Calculated properties

1. baddeleyite (ZrO$_2$): RPBE G$_{iso}$ 79.9 GPa, Young's modulus of a randomly oriented polycrystal 207 GPa, isotropic Poisson's ratio 0.298, single-crystal elastic constant C11 299 GPa, single-crystal elastic constant C12 133 GPa, single-crystal elastic constant C13 91.7 GPa; vs expt.: shear modulus = 97 GPa (monoclinic, polycrystal, extrapolated to zero porosity), Young's modulus = 241 GPa (monoclinic), Poisson's ratio = 0.3 (monoclinic, ceramic)
2. rock-salt MgS [Fm-3m]: PBE G$_{iso}$ 51.7 GPa, Young's modulus of a randomly oriented polycrystal 126 GPa, isotropic Poisson's ratio 0.217, single-crystal elastic constant C11 139 GPa, single-crystal elastic constant C12 41.6 GPa, single-crystal elastic constant C13 41.6 GPa
3. PdCrO2 [R-3m]: vdW-DF-cx G$_{iso}$ 63.1 GPa, Young's modulus of a randomly oriented polycrystal 170 GPa, isotropic Poisson's ratio 0.344, single-crystal elastic constant C11 220 GPa, single-crystal elastic constant C12 104 GPa, single-crystal elastic constant C13 154 GPa
4. Na$_2$Mg(CO$_3$)$_2$ [R-3]: r²SCAN0 G$_{iso}$ 43.6 GPa, Young's modulus of a randomly oriented polycrystal 110 GPa, isotropic Poisson's ratio 0.268, single-crystal elastic constant C11 194 GPa, single-crystal elastic constant C12 50.7 GPa, single-crystal elastic constant C13 35.0 GPa
5. NaMnF$_3$ [Pnma]: vdW-DF2 G$_{iso}$ 24.9 GPa, Young's modulus of a randomly oriented polycrystal 66.0 GPa, isotropic Poisson's ratio 0.324, single-crystal elastic constant C11 112 GPa, single-crystal elastic constant C12 43.9 GPa, single-crystal elastic constant C13 50.6 GPa
6. spinel MnFe2O4 [Fd-3m]: PBE G$_{iso}$ 50.5 GPa, Young's modulus of a randomly oriented polycrystal 136 GPa, isotropic Poisson's ratio 0.351, single-crystal elastic constant C11 197 GPa, single-crystal elastic constant C12 129 GPa, single-crystal elastic constant C13 129 GPa
7. body-centered cubic Ba: r²SCAN+D4 G$_{iso}$ 6.05 GPa, Young's modulus of a randomly oriented polycrystal 14.7 GPa, isotropic Poisson's ratio 0.214, single-crystal elastic constant C11 12.9 GPa, single-crystal elastic constant C12 6.4 GPa, single-crystal elastic constant C13 6.4 GPa; vs expt.: shear modulus = 4.9 GPa (bcc), Young's modulus = 12.4 GPa (BCC, 298 K), Poisson's ratio = 0.28 (A2, 298 K), C11 = 12.6 GPa (single crystal), C12 = 8 GPa (single crystal)
8. CrAs [Pnma]: r²SCANh G$_{iso}$ 67.4 GPa, Young's modulus of a randomly oriented polycrystal 166 GPa, isotropic Poisson's ratio 0.232, single-crystal elastic constant C11 184 GPa, single-crystal elastic constant C12 70.5 GPa, single-crystal elastic constant C13 70.2 GPa
9. cubic Laves phase NbCr$_2$: r2SCAN G$_{iso}$ 63.5 GPa, Young's modulus of a randomly oriented polycrystal 175 GPa, isotropic Poisson's ratio 0.380, single-crystal elastic constant C11 311 GPa, single-crystal elastic constant C12 210 GPa, single-crystal elastic constant C13 210 GPa; vs expt.: shear modulus = 81.7 GPa (experiment quoted from Thoma et al. 1997), Young's modulus = 220 GPa (Laves, 298 K, approximate value), Poisson's ratio = 0.34 (experiment quoted from Chu et al. 1995)
10. hcp Ru: revPBE G$_{iso}$ 190 GPa, Young's modulus of a randomly oriented polycrystal 471 GPa, isotropic Poisson's ratio 0.240, single-crystal elastic constant C11 548 GPa, single-crystal elastic constant C12 174 GPa, single-crystal elastic constant C13 164 GPa; vs expt.: shear modulus = 170 GPa (296 K), Young's modulus = 410 GPa (293 K), Poisson's ratio = 0.25 (hcp), C11 = 564 GPa (single crystal, 295 K, picosecond acoustics), C12 = 187.8 GPa (hcp, single crystal, 298 K), C13 = 168.2 GPa (hcp)
11. rutile FeF2 [P42/mnm]: optB86b-vdW G$_{iso}$ 31.0 GPa, Young's modulus of a randomly oriented polycrystal 84.6 GPa, isotropic Poisson's ratio 0.363, single-crystal elastic constant C11 116 GPa, single-crystal elastic constant C12 94.8 GPa, single-crystal elastic constant C13 87.6 GPa; vs expt.: C11 = 121.1 GPa (298 K), C12 = 98.7 GPa (at 1.5 K), C13 = 88.81 GPa (298 K)
12. CeRhAs [Pnma]: r²SCAN+D3 G$_{iso}$ 34.9 GPa, Young's modulus of a randomly oriented polycrystal 94.4 GPa, isotropic Poisson's ratio 0.354, single-crystal elastic constant C11 109 GPa, single-crystal elastic constant C12 56.6 GPa, single-crystal elastic constant C13 80.5 GPa
13. sinoite (Si$_2$ON$_2$): revPBE G$_{iso}$ 93.7 GPa, Young's modulus of a randomly oriented polycrystal 228 GPa, isotropic Poisson's ratio 0.214, single-crystal elastic constant C11 306 GPa, single-crystal elastic constant C12 82.0 GPa, single-crystal elastic constant C13 52.8 GPa; vs expt.: shear modulus = 90.6 GPa (polycrystal, 100% dense, ultrasonic pulse-echo overlap and resonance), Young's modulus = 216.5 GPa (polycrystal, 100% dense, ultrasonic pulse-echo overlap and resonance), Poisson's ratio = 0.2 (polycrystal, 100% dense, ultrasonic pulse-echo overlap and resonance)
14. rock-salt YbSe: revPBE G$_{iso}$ 35.7 GPa, Young's modulus of a randomly oriented polycrystal 84.5 GPa, isotropic Poisson's ratio 0.184, single-crystal elastic constant C11 114 GPa, single-crystal elastic constant C12 9.8 GPa, single-crystal elastic constant C13 9.8 GPa
15. CeCoIn$_5$ [P4/mmm]: revPBE+D3 G$_{iso}$ 47.4 GPa, Young's modulus of a randomly oriented polycrystal 118 GPa, isotropic Poisson's ratio 0.241, single-crystal elastic constant C11 140 GPa, single-crystal elastic constant C12 39.3 GPa, single-crystal elastic constant C13 45.8 GPa
16. sillenite-type Bi$_{12}$GeO$_{20}$: vdW-DF3-opt2 G$_{iso}$ 33.8 GPa, Young's modulus of a randomly oriented polycrystal 85.5 GPa, isotropic Poisson's ratio 0.265, single-crystal elastic constant C11 125 GPa, single-crystal elastic constant C12 28.5 GPa, single-crystal elastic constant C13 28.5 GPa; vs expt.: shear modulus = 32 GPa, Young's modulus = 82 GPa, Poisson's ratio = 0.28, C11 = 125 GPa (cubic, single crystal, 298 K), C12 = 30.5 GPa (single crystal, 300 K)